Calculated properties

PBEsol+D3(BJ) gives triclinic Li2ZnCdIn2Se6 (P1) a cell volume per atom of 24.6 Å3/atom.

PET-OMat-S (machine-learned potential) gives rhombohedral CsSrP (R-3m) a cell volume per atom of 40.7 Å3/atom.

HSE06 gives Sc3Hf2AlRh6 (Immm) (-2.4% biaxial strain in the (010) plane) a calculated band gap of 0.00 eV.

HSE06 predicts that rhombohedral Bi2Ga2AlSb5 (R3m) has a formation enthalpy of 0.00 eV/atom.

HSE12s predicts that trigonal TiTaAlC (P-3m1) has a calculated band gap of 0.00 eV.

PBEsol gives Ba2ScBiO6 (R-3) (-1% biaxial strain in the (0001) plane) a lowest optical-branch frequency at the BZ center (negative for an imaginary mode) of -41.92 cm^-1.

SevenNet-0 (machine-learned potential) gives orthorhombic TiMoGe (Pmm2) a Hill shear modulus of 39.05 GPa, a polycrystalline Young's modulus (Hill) of 108.8 GPa, a Poisson's ratio (Voigt–Reuss–Hill average) of 0.394, a polycrystalline longitudinal elastic wave velocity vl of 5.400 km/s, a vt (polycrystal) of 2.263 km/s and a θD from elastic constants of 304.2 K.

HSEsol gives monoclinic Ti2Mg (C2/m) a cell volume per atom of 18.3 Å3/atom.

LDA predicts that orthorhombic ordered Sn0.5Ge0.1Si0.4 (Imm2) has a direction-averaged hole mass mh (harmonic mean) of 0.106 m0.

r²SCAN gives In3GaNSb3 (Pm) a mean bond length between the N site and its 4 nearest neighbours of 2.257 Å.

optB88-vdW gives Nb3V2Cr (Cmmm) (+3.6% biaxial strain in the (001) plane, other dimensions held) a calculated band gap of 0.00 eV.

r²SCAN gives YScZnAg (P4mm) a formation enthalpy of -0.36 eV/atom.

BEEF-vdW predicts that rhombohedral Mg2AlB6 (R-3m) has a density of electronic states g(E) within roughly 0.4 eV on either side of the Fermi level of 0.170 states/eV per atom and an AlB2–MgB2 mixing energy (P6/mmm endmembers as reference) of -22.26 meV per atom.

r2SCAN+rVV10 predicts that orthorhombic La2Co4SbAs3 (Amm2) has a density of electronic states g(E) within roughly 0.4 eV on either side of the Fermi level of 0.479 states/eV per atom, a spin polarisation near the Fermi level of -6.80 %, a maximum local spin moment of 1.031 μB and a LaCo2As2–LaCo2Sb2 mixing energy (I4/mmm endmembers as reference) of 12.92 meV per atom.

LDA predicts that tetragonal MgAg2SnSe4 (I-4) (remark: doubtful: the gap is so narrow that the bands may be crossed or inverted) has a calculated direct gap Eg,dir of 0.125 eV.

PBEsol predicts that tetragonal B3N2P (I-4m2) (under 12 GPa) has a calculated direct gap Eg,dir of 1.386 eV.

LDA predicts that Sn3C (Imm2) has a cell volume per atom of 24.4 Å3/atom.

LDA predicts that tetragonal YTiSe (P4/nmm) (remark: doubtful: it includes the strain energy of another functional's geometry) has a formation enthalpy of -1.03 eV/atom.

HSE06 predicts that trigonal CaAl2C2 (P-3m1) (-2.4% biaxial strain parallel to (0001)) has a calculated direct gap Eg,dir of 2.816 eV.

HSE06 predicts that cubic Sc3GaO (Pm-3m) has a calculated band gap of 0.00 eV.

r2SCAN+D3(BJ) predicts that cubic Ca6SnO8 (Fm-3m) has a formation enthalpy of -3.08 eV/atom.

PET-OMAD-S (machine-learned potential) gives orthorhombic CsPSSe2 (Immm) (-0.8% strain applied along the [100] axis) a lowest optical-branch frequency at the BZ center (negative for an imaginary mode) of 14.48 cm^-1.

HSE06 gives monoclinic Hf4CO (P2/m) a calculated band gap of 0.00 eV.

PBEsol predicts that monoclinic ScInSe3 (P21/m) (remark: doubtful) has a static εr of 13.9.

PBEsol gives cubic ordered Zr0.5Ti0.5Cl3 (Fm-3m) (remark: not the ground state) a cell volume per atom of 28.9 Å3/atom.

PBEsol gives rhombohedral PbZrO3 (R-3c) a cell volume per atom of 14.0 Å3/atom. Measurements on PbZrO3 (Pbam) find a volume of 14.27 Å³/atom (100 K, diffraction).

PET-OMAD-S (machine-learned potential) gives tetragonal BeCdGe2P4 (I-4) an elastic modulus C44 of 55.20 GPa, a Poisson's ratio (Voigt–Reuss–Hill average) of 0.271, a polycrystalline longitudinal elastic wave velocity vl of 5.749 km/s, a vt (polycrystal) of 3.224 km/s and a θD from elastic constants of 396.3 K.

HLE17 predicts that rhombohedral MgGeN2 (R3m) has a calculated direct gap Eg,dir of 0.506 eV. Experimentally, MgGeN2 (Pna21) has a band gap of 4.28 eV (film, optical transmittance).

SCAN+rVV10 predicts that cubic MgY3N (Pm-3m) has a formation enthalpy of -0.88 eV/atom.

PET-MAD-S 1.6 (machine-learned potential) predicts that A15 Cr3Pt (Pm-3n) (at 3 GPa) (remark: without LO-TO splitting) has a highest Γ-point phonon frequency of 239 cm^-1.

r2SCAN+SOC predicts that V5RhZn2 (P-4m2) has a formation enthalpy of -0.17 eV/atom.

MN15 predicts that tetragonal InGaAl2N4 (P-42m) (+1.6% biaxial strain parallel to (110)) has a calculated direct gap Eg,dir of 4.559 eV.